DFT results

According to r2SCAN, the (201) surface of GeSi (space group P21) has a surface energy of 1.34 J/m².
As measured, SiP (Cmc21) has a formation enthalpy of -15 kcal/mol. According to r2SCAN, silicon phosphide (SiP) (space group R3m) has a formation energy of -0.18 eV per atom.
At the HSE06 level, Ti16Ge7OsO48 (space group P222) shows a magnetic moment of 0.00 μB per atom.
According to r2SCAN, Co2Sn5 (space group C2/c) has a density of 8.46 g/cm³, an energy above competing phases of 179 meV/atom, a cohesive energy of 3.50 eV/atom and a states at Fermi level of 0.51 per eV per atom.
At the r2SCAN+rVV10 level, K2ScSb3Se4 (space group R-3m) shows a formation energy of -1.00 eV per atom.
According to r2SCAN, Ta8SeS (space group C2/m) has a bulk modulus of 138 GPa.
At the r2SCAN level, Th7ZrN8H8 (space group F-43m) shows a bulk modulus of 154 GPa.
According to r2SCAN, the (101) surface of SrCuGa (space group Pnma) has a work function of 2.25 eV.
According to HSE06, RbLiCa2I6 (space group P-1) has a calculated least direct gap of 5.09 eV.
According to r2SCAN, Ho6Ni13Ga3 (space group Cmcm) has a bulk modulus of 117 GPa.
According to PBEsol, MnAg3In2 (space group Pm) has a volume of 17.9 Å³ per atom.
According to r2SCAN, Ni6GaTe2 (space group Cmmm) has a formation energy of -0.12 eV per atom.
According to r2SCAN, BaRhSi (space group P4/nmm) (remark: the magnetic order is undecided) has a magnetic moment of 0.12 μB per atom.
According to HSE06, Sc7ZrV7O28(CO4) (space group Fmm2) has a volume of 11.4 Å³ per atom.
Experimentally, NaBiS2 (alloy, Fm-3m) has a band gap of 1.4 eV (nanostructure, optical absorption). According to HSE06 with spin-orbit coupling, sodium bismuth sulfide (NaBiS2) (space group R-3m) has a calculated band gap of 1.49 eV.
At the r2SCAN level, Mg2Si2AsP3 (space group C2) shows a shear modulus of 36 GPa and a Young's modulus of 94 GPa.
At the r2SCAN+D4 level, Fr3SbTe3 (space group Pnma) shows a density of 5.28 g/cm³ and an energy above competing phases of 27 meV/atom.
At the r2SCAN level, ScZrAl19B42 (space group Pm) shows a shear modulus of 117 GPa and a Young's modulus of 292 GPa.
According to r2SCAN, MgNi10Pt17Ag8 (space group P-3m1) has a formation energy of -0.12 eV per atom.
According to r2SCAN, CsSc4S6 (space group P2/m) has a shear modulus of 25 GPa and a Young's modulus of 62 GPa.
At the r2SCAN level, Zr8ON10 (space group R-3m) shows a calculated least direct gap of 1.54 eV.
According to r2SCAN, the (001) surface of HgGa2O4 (space group Pnma) has a surface energy of 0.91 J/m².
At the r2SCAN level, a (01-12)-oriented surface of Cu2Al3 (space group P-3m1) shows a work function of 4.59 eV.
At the r2SCAN level, NaTl7U2O10 (space group P1) shows a magnetic moment of 0.00 μB per atom.